We ran r2SCAN+rVV10 on TiZrTaSe6 (P3m1) and found that its volume is 23 Å^3/atom. When Heusler YCu2In is calculated with PET-OMAD-S (machine-learned potential), the volume is 17 Å^3/atom. In experiments on it, the volume is 17.98 Å³/atom (diffraction). We ran r2SCAN+SOC on LiSi2P3 (Imm2) and found that its volume is 19 Å^3/atom. When NiPtPb2 (P-3m1) is calculated with SevenNet-0 (machine-learned potential), the volume is 21 Å^3/atom. When In5PN2Sb2 (C2/m) is calculated with HISS (remark: doubtful: it relaxed to a cell whose proportions differ from the given one's by over 8%), the volume is 20 Å^3/atom. When MgCdZn2S4 (P-42m) is calculated with DFT-PBEsol, the volume is 21 Å^3/atom. We ran DFT-PBEsol on W2Pt (I4/mcm) and found that its volume is 16 Å^3/atom. We ran PET-MAD-S 1.6 (machine-learned potential) on Y3C2 (C2/m) and found that its volume is 21 Å^3/atom. When ZrSn2S2Se4 (P3m1) is calculated with SCAN+rVV10, the volume is 25 Å^3/atom. When Nb4CuAl (I422) is calculated with SevenNet-0 (machine-learned potential), the volume is 17 Å^3/atom. We ran PET-MAD-S 1.6 (machine-learned potential) on KTl2NbSe4 (I-42m) and found that its volume is 32 Å^3/atom. When Rb2ScInI2Br4 (P-1) is calculated with DFT (r2SCAN), the volume is 39 Å^3/atom. When Zr2NbAu (P4/mmm) is calculated with r2SCAN+SOC, the volume is 20 Å^3/atom. When Cd3SbBr2Cl (Pm) is calculated with DFT (r2SCAN), the volume is 38 Å^3/atom. When Mg3ZnSe4 (R-3m) is calculated with DFT (r2SCAN), the volume is 20 Å^3/atom. When In3GaP3As (Pm) ((001) plane strained biaxially by -2.25%) is calculated with DFT (r2SCAN), the volume is 24 Å^3/atom.